| Crystal | Space group | System | Method | Result | lab value |
|---|---|---|---|---|---|
| Zn₅Mg₂STe₆ | R3m | - | DFT (PBEsol) | effective mass of electrons 0.13 mₑ | - |
| PbSr₄TeSe₄ | I4/m | - | SevenNet-l3i5 (machine-learned potential) | Debye temperature ΘD from the average sound velocity 199.2 K | - |
| cotunnite-type SrH₂ | - | - | DFT (r2SCAN) | bulk modulus B0 40 GPa | SrH2 (P63/mmc): bulk modulus = 42.4 GPa (extrapolated to zero pressure from above about 7 GPa, at room temperature, by x-ray diffraction under compression, on a powder) |
| TaCsOBrF₃ | P1 | - | rVV10 | wavenumber of the lowest-lying optical phonon at the Brillouin zone centre (negative if imaginary) 57.13 cm^-1 | - |
| CaGa2S3Se | P1 | - | hybrid DFT (HSE06) | aggregate shear-wave velocity VS 2.013 km s⁻¹; Debye temperature ΘD from the average sound velocity 228.8 K | - |
| HfTe₂ | P6₃mc | under an applied pressure of 6 GPa | rev-vdW-DF2 | wavenumber of the lowest-lying optical phonon at the Brillouin zone centre (negative if imaginary) 32.44 cm^-1 | - |
| MgB₂GeN₄ | I4̄2m | - | DFT (PBEsol) | wavenumber of the lowest-lying optical phonon at the Brillouin zone centre (negative if imaginary) 313.0 cm^-1; average high-frequency dielectric constant 5.376; orientationally averaged refractive index in the long-wavelength limit 2.318; birefringence Δn (ne − no) 0.098 | - |
| AuNaRb₂O | P4/mmm | - | DFT (PBEsol) | wavenumber of the lowest-lying optical phonon at the Brillouin zone centre (negative if imaginary) 16.00 cm^-1 | - |